KBa2BiO in P4/mmm | HSE | computed widest DOS gap near the Fermi level E$_{F}$: 0.727 eV | computed gap between the highest occupied and lowest unoccupied levels: 0.727 eV
NaCoNi2O6 in C2/m, neutral O vacancy (site 1 of 2), 30-atom cell | r2SCAN+rVV10 | computed widest DOS gap near the Fermi level E$_{F}$: 0.695 eV | computed gap between the highest occupied and lowest unoccupied levels: 0.695 eV
niobium oxide arsenate in P4/n, tetragonal, hafnium substituting for niobium, 1 in 4 | SCAN0 | computed widest DOS gap near the Fermi level E$_{F}$: 3.179 eV | computed gap between the highest occupied and lowest unoccupied levels: 2.813 eV | total spin moment per cell: 1 μ_B | largest local magnetic moment (spin contribution): 0.744 μ_B
Al$_{8}$As$_{5}$Sb$_{3}$ in P1, triclinic, tellurium substituting for antimony (site 3 of 3), 1 in 6 | HSE | computed widest DOS gap near the Fermi level E$_{F}$: 1.671 eV | computed gap between the highest occupied and lowest unoccupied levels: 0.000 eV
tungsten diselenide in P$\bar{6}$m2, hexagonal | HSE | computed widest DOS gap near the Fermi level E$_{F}$: 1.597 eV | computed gap between the highest occupied and lowest unoccupied levels: 1.597 eV [observed: WSe2 (P-6m2): optical gap 1.65 eV (film, 1 layer, A exciton absorption peak)]
In$_{7}$AlAs$_{8}$ in Pmm2, orthorhombic | HSE | computed widest DOS gap near the Fermi level E$_{F}$: 0.621 eV | computed gap between the highest occupied and lowest unoccupied levels: 0.621 eV
Cd$_{4}$SSe$_{3}$ in P3m1, trigonal | DD-r2SCANH | computed widest DOS gap near the Fermi level E$_{F}$: 2.015 eV | computed gap between the highest occupied and lowest unoccupied levels: 2.015 eV
Y$_{3}$Sc$_{2}$InN$_{6}$ in P4mm, tetragonal, neutral missing yttrium atom (site 2 of 3), 48-atom cell | HSE | computed widest DOS gap near the Fermi level E$_{F}$: 1.023 eV | computed gap between the highest occupied and lowest unoccupied levels: 0.000 eV | largest local magnetic moment (spin contribution): 0.101 μ_B
MgPb$_{2}$Se$_{3}$ in P$\bar{3}$m1, trigonal | LAK | computed widest DOS gap near the Fermi level E$_{F}$: 1.066 eV | computed gap between the highest occupied and lowest unoccupied levels: 1.066 eV
strontium hafnate in Cmcm, orthorhombic, sodium substituting for strontium (8-fold site), 1 in 8 | HSE (remark: doubtful: the k-mesh, or the interpolation on it, may be too coarse) | computed widest DOS gap near the Fermi level E$_{F}$: 5.618 eV [observed: undoped SrHfO3 (cubic perovskite, Pm-3m): band gap 6.1 eV]
In$_{7}$P$_{3}$As$_{4}$ in R3, rhombohedral | HISS | computed widest DOS gap near the Fermi level E$_{F}$: 1.250 eV | computed gap between the highest occupied and lowest unoccupied levels: 1.250 eV
normal spinel magnesium aluminate | HSE | computed widest DOS gap near the Fermi level E$_{F}$: 7.216 eV | computed gap between the highest occupied and lowest unoccupied levels: 7.216 eV